Computed values

We ran PBEsol on CrMoO6 (P4mm) (remark: without LO-TO splitting) and found that its highest-frequency Γ mode without LO–TO splitting is 1048 cm⁻¹.

We ran PBE on geikielite (magnesium titanate) (R-3) (remark: without LO-TO splitting) and found that its highest-frequency Γ mode without LO–TO splitting is 689 cm⁻¹. Experiment gives it a highest zone-centre phonon of 714 cm⁻¹ (powder, 293 K, Raman spectroscopy).

We ran MACE-MPA-0 (machine-learned potential) on ordered IrGe0.125Si0.875 (R3) (remark: without LO-TO splitting) and found that its highest-frequency Γ mode without LO–TO splitting is 391 cm⁻¹.

When RuCo3Si8 (Cmmm) is calculated with GFN1-xTB (tight binding) (remark: without LO-TO splitting), the highest-frequency Γ mode without LO–TO splitting is 408 cm⁻¹.

We ran PBEsol on Au2Pb (Fd-3m) ((001) biaxial strain, ε = +1%) (remark: without LO-TO splitting) and found that its highest-frequency Γ mode without LO–TO splitting is 181 cm⁻¹.

When Ni3SeO6 (R3) is calculated with r2SCAN (remark: not the ground state; without LO-TO splitting), the highest-frequency Γ mode without LO–TO splitting is 623 cm⁻¹.

When ordered Mg0.5Zn0.5Se (P3m1) is calculated with r2SCAN (remark: without LO-TO splitting), the highest-frequency Γ mode without LO–TO splitting is 294 cm⁻¹.

We ran GFN1-xTB (tight binding) on ordered Si0.5Sn0.5 (P63mc) (remark: without LO-TO splitting) and found that its highest-frequency Γ mode without LO–TO splitting is 361 cm⁻¹.